ordered In0.5Ga0.5Sb [P3m1, No. 156]; PET-MAD-S 1.6 (machine-learned potential); shear modulus (Hill average): 24.47 GPa; Young's modulus (Hill average): 62.02 GPa; elastic constant C11: 79.36 GPa; elastic constant C12: 30.14 GPa; elastic constant C13: 21.40 GPa; elastic constant C33: 95.58 GPa
Al2InP3 [P3m1, No. 156]; PBE; shear modulus (Hill average): 40.69 GPa; Young's modulus (Hill average): 103.2 GPa; elastic constant C11: 135.5 GPa; elastic constant C12: 47.10 GPa; elastic constant C13: 39.07 GPa
CaB6 [Pm-3m]; r2SCAN; shear modulus (Hill average): 92.05 GPa; Young's modulus (Hill average): 230.5 GPa; elastic constant C11: 451.6 GPa; elastic constant C12: 6.43 GPa; elastic constant C44: 46.05 GPa; Poisson's ratio (Hill average): 0.252; vs measured: Young's modulus = 451 GPa (298 K)
B20 CoGe; PET-OMAD-S (machine-learned potential); shear modulus (Hill average): 82.63 GPa; Young's modulus (Hill average): 213.9 GPa; elastic constant C11: 266.1 GPa; elastic constant C12: 127.4 GPa; elastic constant C44: 92.85 GPa; Poisson's ratio (Hill average): 0.295
S2Se4Zr3 [C2/m, No. 12]; PBE+D3(BJ); shear modulus (Hill average): 26.52 GPa; Young's modulus (Hill average): 64.09 GPa; Poisson's ratio (Hill average): 0.208
PSbSiZn [I212121, No. 24]; SevenNet-l3i5 (machine-learned potential); shear modulus (Hill average): 26.68 GPa; Young's modulus (Hill average): 70.09 GPa
BaMnPd2 [P4/mmm, No. 123]; SevenNet-l3i5 (machine-learned potential); shear modulus (Hill average): 17.51 GPa; Young's modulus (Hill average): 47.76 GPa; elastic constant C11: 57.83 GPa; elastic constant C12: 49.62 GPa; elastic constant C13: 56.44 GPa; elastic constant C33: 131.3 GPa
Cl8ScV [P2, No. 3]; SevenNet-l3i5+D3(BJ) (machine-learned potential); shear modulus (Hill average): 5.17 GPa; Young's modulus (Hill average): 13.48 GPa
GeNbO4 [I-4m2, No. 119]; PET-OMAD-S (machine-learned potential); shear modulus (Hill average): 48.37 GPa; Young's modulus (Hill average): 130.2 GPa; elastic constant C11: 255.9 GPa; elastic constant C12: 75.54 GPa; elastic constant C13: 101.2 GPa; elastic constant C33: 200.9 GPa
AsTa [I41md, No. 109]; PBEsol; shear modulus (Hill average): 95.95 GPa; Young's modulus (Hill average): 246.6 GPa; elastic constant C11: 304.9 GPa; elastic constant C12: 170.1 GPa; elastic constant C13: 133.6 GPa; elastic constant C33: 253.7 GPa
WO3 [Pm-3m]; WC; shear modulus (Hill average): 131.3 GPa; Young's modulus (Hill average): 334.1 GPa; elastic constant C11: 642.1 GPa; elastic constant C12: 46.05 GPa; elastic constant C44: 70.23 GPa
CuNaS3Th [Cmcm, No. 63]; SevenNet-0 (machine-learned potential); shear modulus (Hill average): 13.46 GPa; Young's modulus (Hill average): 35.76 GPa; Poisson's ratio (Hill average): 0.328; longitudinal speed of sound in a polycrystal: 3.245 km/s; transverse speed of sound in a polycrystal: 1.640 km/s; elastic Debye temperature: 192.7 K
AgAlSSe [I212121, No. 24]; PBE; shear modulus (Hill average): 18.62 GPa; Young's modulus (Hill average): 50.37 GPa; Poisson's ratio (Hill average): 0.353; longitudinal speed of sound in a polycrystal: 4.332 km/s; transverse speed of sound in a polycrystal: 2.066 km/s
Ca2TiRuO6 [P4/mmm]; MACE-MPA-0 (machine-learned potential); shear modulus (Hill average): 68.53 GPa; Young's modulus (Hill average): 182.0 GPa; elastic constant C11: 260.5 GPa; elastic constant C12: 147.1 GPa; elastic constant C13: 119.7 GPa; elastic constant C33: 294.3 GPa
ScNbO4 [P21/c]; PET-OMat-S (machine-learned potential); shear modulus (Hill average): 92.99 GPa; Young's modulus (Hill average): 240.1 GPa
Ta2Al3C4 [P63/mmc]; MACE-MPA-0 (machine-learned potential); shear modulus (Hill average): 125.4 GPa; Young's modulus (Hill average): 319.6 GPa; elastic constant C11: 455.3 GPa; elastic constant C12: 187.9 GPa; elastic constant C13: 145.5 GPa; elastic constant C33: 309.2 GPa
Ga2InP3 [P63mc, No. 186]; PBE; shear modulus (Hill average): 41.59 GPa; Young's modulus (Hill average): 103.8 GPa; elastic constant C11: 126.7 GPa; elastic constant C12: 43.23 GPa; elastic constant C13: 30.59 GPa
Pb2TiRuO6 [P4/mmm]; PET-OMat-S (machine-learned potential); shear modulus (Hill average): 69.77 GPa; Young's modulus (Hill average): 183.8 GPa; elastic constant C11: 255.0 GPa; elastic constant C12: 135.1 GPa; elastic constant C13: 113.6 GPa; elastic constant C33: 270.9 GPa
villiaumite (FNa); PBEsol; shear modulus (Hill average): 31.99 GPa; Young's modulus (Hill average): 78.98 GPa; elastic constant C11: 105.0 GPa; elastic constant C12: 21.88 GPa; elastic constant C44: 26.82 GPa; vs measured: shear modulus = 31.2 GPa (isotropic average of measured elastic constants), Young's modulus = 77 GPa (cubic, polycrystal, 293 K), C11 = 97 GPa (cubic, single crystal, 298 K), C12 = 22.9 GPa (4.2 K), C44 = 28.1 GPa (rocksalt)
Sr5OSe4 [I4/mmm]; MACE-MPA-0 (machine-learned potential); shear modulus (Hill average): 29.74 GPa; Young's modulus (Hill average): 73.57 GPa; elastic constant C11: 82.10 GPa; elastic constant C12: 32.79 GPa; elastic constant C13: 20.16 GPa; elastic constant C33: 109.8 GPa
K6NbAsSe8 [R3]; PET-MAD-S 1.6 (machine-learned potential); shear modulus (Hill average): 5.99 GPa; Young's modulus (Hill average): 16.05 GPa; elastic constant C11: 23.01 GPa; elastic constant C12: 15.48 GPa; elastic constant C13: 11.31 GPa; elastic constant C33: 28.04 GPa
CdHgZnTe3 [P3m1]; PET-OMAD-S (machine-learned potential); shear modulus (Hill average): 15.35 GPa; Young's modulus (Hill average): 41.14 GPa; elastic constant C11: 65.58 GPa; elastic constant C12: 32.00 GPa; elastic constant C13: 28.19 GPa; elastic constant C33: 78.08 GPa
cubic BaO3Sn [Pm-3m, No. 221]; MACE-MPA-0 (machine-learned potential); shear modulus (Hill average): 83.01 GPa; Young's modulus (Hill average): 206.1 GPa; elastic constant C11: 246.6 GPa; elastic constant C12: 76.04 GPa; elastic constant C44: 81.51 GPa; Poisson's ratio (Hill average): 0.241; vs measured: shear modulus = 99.9 GPa (ceramic, 298 K, 95% dense), Young's modulus = 244 GPa (cubic, ceramic, 298 K, about 95% dense), Poisson's ratio = 0.22 (cubic, ceramic)
GeOP2Si [P21, No. 4]; SevenNet-l3i5 (machine-learned potential); shear modulus (Hill average): 21.10 GPa; Young's modulus (Hill average): 48.95 GPa; Poisson's ratio (Hill average): 0.160; longitudinal speed of sound in a polycrystal: 4.009 km/s; transverse speed of sound in a polycrystal: 2.551 km/s; elastic Debye temperature: 316.9 K